First-principles data

[LAK] ordered Sn0.5Ge0.25Si0.25 (space group P-4m2), -1% uniaxial strain along [110]: strain energy = 0.679 meV/atom, uniaxial stress σ (positive in tension) = -0.735 GPa
[GGA-PBE] C4Mo3Si (space group P-43m): near-Fermi-level density of states (DOS, window half-width ≈ 0.2 eV) = 0.672 states/eV per atom
[r²SCAN] AsPd3 (space group I-4), -2% biaxial strain in the (001) plane: a-axis length = 9.872 Å, length of lattice vector c = 4.995 Å, D_calc = 10.76 g/cc, mean distance to the closest neighbouring atom = 2.484 Å, min. As–1NN distance = 2.454 Å, largest As–ligand distance in the first coordination shell = 2.652 Å [experimental value: unstrained AsPd3 (Fe3P type, I-4): density = 10.88 g/cm³; unstrained AsPd3 (Ni3P type, I-4): a = 9.951, c = 4.817 Å]
[r2SCAN+rVV10+SOC] ordered CdSe0.5Te0.5 (space group P3m1): volume per atom = 31 Å^3/atom
[GGA-PBEsol] CoCu3 (space group Cmmm), +3% uniaxial strain along [100]: calculated Eg = 0.0 eV
[r²SCAN] SnMgO2, sheet, +2% biaxial strain in its plane: ionization energy = 5.4 eV
[GGA-PBEsol] Al3C4Ta3 (space group P-3m1), at 5 GPa: a-axis length = 3.090 Å, length of lattice vector c = 14.74 Å, D_calc = 9.149 g/cc, mean distance to the closest neighbouring atom = 2.087 Å, d_avg (Al site to first-shell neighbours) = 2.076 Å
[SCAN] Na4Cr4PAs3 (space group Pmm2), +2.4% uniaxial strain along [001]: near-Fermi-level density of states (DOS, window half-width ≈ 0.4 eV) = 0.426 states/eV per atom, spin polarisation near the Fermi level = 4.84 %, largest single-site spin moment (m_max) = 2.909 Bohr magnetons
[SevenNet-l3i5 (machine-learned potential)] As3BiCu4S4 (space group Pm), +0.8% biaxial strain in the (001) plane: volume per atom = 21 Å^3/atom
[LDA] Ni5Pd2 (space group R-3m), no spin (remark: doubtful: it includes the strain energy of another functional's geometry): energy with respect to the ferromagnetically initialized state = 62.27 meV per Ni atom
[LDA] AgCs3O (space group P63/mmc), -2% biaxial strain in the (10-10) plane (remark: doubtful): hole eff. mass (directional harmonic avg.) = 5.493 m_e
[TPSS] orthorhombic ruthenium ditelluride, +3.6% uniaxial strain along [100]: volume per atom = 24 Å^3/atom [experimental value: unstrained RuTe2 (Pnnm): volume = 22.66 Å³/atom (diffraction)]
[PBE+D3(BJ)] InGaS2 (space group P-6m2), -2.25% uniaxial strain along [1-100]: mean strain normal to the load axis = 0.560 %
[GGA-PBEsol] copper: incompressibility = 166 GPa [experimental value: bulk modulus = 137 GPa (fcc)]
[LDA (VWN)] MnS (space group Fm-3m) (remark: not the ground state): net magnetization = 2.0 μ_B/atom
[RPBE] ordered In0.75Al0.25N (space group Cm), -0.75% biaxial strain in the (001) plane: hole eff. mass (directional harmonic avg.) = 0.173 m_e, strain energy = 1.066 meV/atom, avg. in-plane stress (+ = tension) = -1.538 GPa
[PET-OMat-S (machine-learned potential)] C3Ge2Si3Sn2 (space group R3m), +2% biaxial strain in the (0001) plane, other dimensions held: strain energy = 9.604 meV/atom, avg. in-plane stress (+ = tension) = 4.268 GPa
[GLLB-SC] MoSe5Te3W3 (space group P3m1), +4.5% shear strain between [11-20] and [0001] (remark: doubtful): hole eff. mass (directional harmonic avg.) = 0.755 m_e
[GGA-PBE] ordered MgS0.5Te0.5 (space group P4/mmm): calculated minimum direct energy gap = 1.262 eV
[GGA-PBE] theta-aluminium oxide, +1% biaxial strain in the (001) plane: effective mass of electrons = 0.36 m_e
[LDA] Br2PPbSc (space group P-6m2) (remark: doubtful): hole eff. mass (directional harmonic avg.) = 1.226 m_e
[PBE+D3] Ba2CuTlO5 (space group P4/mmm), +1% biaxial strain in the (001) plane (remark: doubtful): near-Fermi-level density of states (DOS, window half-width ≈ 0.2 eV) = 0.592 states/eV per atom
[GLLB-SC] ordered MoS1.5Se0.5 (space group P3m1), -3% uniaxial strain along [0001]: hole eff. mass (directional harmonic avg.) = 0.654 m_e
[PBEsol0] ordered Sn0.5Ge0.5Se (space group Pm), +1.2% shear strain between [001] and [010] (remark: doubtful: the step to a band edge, which was taken from another method's bands, may not hold here): calculated Eg = 0.8 eV